Calculated properties

Compound & Symmetry & Case & Functional & Calculated band gap [eV] & experiment \\
\hline
zirconium oxide & Fm-3m & on the lattice of CeO2 & PBE & 2.73 & ZrO2 (phase not stated): band gap = 5.8 eV (gate oxide) \\
ordered W0.25Mo0.75Te2 & Pmm2 & -1% uniaxial strain along [100] & HSE06@PBE & 1.13 & - \\
NaLaO2 & R-3m & - & HSE06@PBE & 5.72 & - \\
CaRu2HfO6 & R32 & on the lattice of CaAl2HfO6 & PBE & 0.00 & - \\
PtCd3Se3Te & P4/mmm & - & PBEsol & 0.00 & - \\
C54 TiSi2 & Fddd & +2% uniaxial strain along [010], other dimensions held & PBEsol & 0.00 & unstrained TiSi2 (face-centred orthorhombic, Fddd): band gap = 0 eV (a metal, no gap) \\
CrSe2 & P63/mmc & - & PBE0 & 1.82 & CrSe2 (1H (trigonal prismatic) monolayer, P63/mmc): band gap = 0.75 eV (monolayer, film, nanostructure, scanning tunneling spectroscopy) \\
Pt4BC & I4/mmm & - & PBEsol & 0.00 & - \\